Calculations on MgZnO<sub>2</sub> [#187] with DFT (PBE) yield a computed widest gap near the Fermi level of 1.241 eV and a computed gap between filled and empty levels of 1.241 eV. Experimentally, Mg0.5Zn0.5O (alloy) has a band gap of 4.5 eV (film).
Calculations on ZrScAgHg<sub>5</sub> [#38] with DFT (r2SCAN) yield a mean distance from Ag to its 12 nearest neighbours of 3.080 Å.
With MEAM (force field), we obtain for B19 TiPt(100) (9.3 Å slab) a surface energy of 2.51 J/m².
Calculations on Ag2P2TeS5 [Cm] with PET-OMat-S (machine-learned potential) yield a bulk modulus of 11 GPa.
Calculations on a (001)-cut slab of ZrO<sub>2</sub> (zirconium dioxide) (thickness: approx. 8 Å) with PBE+SOC yield an ionization potential of 6.85 eV.
Calculations on a (100) film of MgZn2Te3 (about 11 Å thick ({110} on the underlying cubic axes)) with DFT (PBEsol) yield an electron affinity of 3.44 eV.
With PBE+D3(BJ), we obtain for SiSSe [#156] a volume of 19.3 Å³ per atom.
With DFT (LDA), we obtain for diamond-cubic Ge [Fd-3m] a volume of 21.9 Å³ per atom. Experiment gives it a volume of 22.63 Å³/atom (diffraction).
Calculations on a nanosheet of SnBiInTe<sub>4</sub> [#160] (number of layers: 2) with DFT (r2SCAN) (remark: doubtful) yield an electron affinity of 4.49 eV.
With DFT (PBE), we obtain for In<sub>2</sub>GaAlAs<sub>3</sub>P [#25] a volume of 25.7 Å³ per atom.
Calculations on AlCu(110) [#123] (9.8 Å slab) with DFT (PBE) yield a density of states within about 0.2 eV of the Fermi level of 0.379 states/eV per atom.
With WC, we obtain for Hg<sub>5</sub>S<sub>4</sub>Se(100) [#119] (6.3 Å slab) an ionization potential of 5.46 eV.
Calculations on the (001) surface of HfZrO<sub>4</sub> (HZO) [#14] (8.0 Å slab) with CHGNet 0.3.0 (machine-learned potential) yield a surface energy of 1.06 J/m².
Calculations on a neutral Zr antisite on the Sr site (ZrSr) in Sr<sub>2</sub>ZrTiO<sub>6</sub> [#87] (40-atom host supercell, chemical potentials taken from the elemental phases) with MACE-MPA-0+D3(BJ) (machine-learned potential) yield a formation energy of 1.67 eV.
Calculations on MgBeO<sub>2</sub>(11-20) [#156] (7.5 Å slab) with DFT (PBEsol) yield an ionization potential of 5.33 eV.
With r2SCAN+D3(BJ), we obtain for a Cl-for-Se substitution (ClSe) in MoSSe [#187] (sublattice concentration 1/8) a substitution energy of 0.59 eV.
With DFT (PBEsol), we obtain for monoclinic rubidium tantalate a computed widest gap near the Fermi level of 3.548 eV and a computed gap between filled and empty levels of 3.548 eV.
With r2SCAN+D3(BJ), we obtain for AgBiOCl<sub>2</sub> [#63] (remark: doubtful: differences from other cells or methods may come from unequal k-meshes, smearings or other settings) a hole mass (harmonic mean over directions) of 2.088 m_e.
Calculations on a nanosheet of 3R-molybdenum disulphide (number of layers: 1) with PBE0@PBE yield an ionization potential of 6.43 eV. Measurements on MoS2 (2H monolayer, P63/mmc) find an ionisation energy of 6.02 eV (monolayer, UPS).
With DFT (PBE), we obtain for In2AlGaO6 [Cm] a transverse speed of sound in a polycrystal of 3.255 km/s and an elastic Debye temperature of 466.7 K.
Calculations on the (010) surface of SnSiO4 [Cmmm] (13.0 Å film) with RPBE yield an electron affinity of 5.67 eV.
With PBE+D3(BJ), we obtain for Sb substituting for Se (site 1 of 3) in HfSnSSe3 [P3m1] (1 in 12) a lattice constant a of 3.737 Å, a lattice constant c of 11.88 Å, a mean distance from the doped site to its 3 nearest neighbours of 2.937 Å and a change in volume per atom of -0.847 %.
With DFT (PBEsol), we obtain for a (110)-cut slab of PtCdPb (thickness ≈ 9 Å, Ag substituted for the outermost Cd) a work function of 4.49 eV.
Calculations on the (110) surface of CrAu4 [I4/m] (4.6 Å film) with DFT (PBE) yield a work function of 5.09 eV.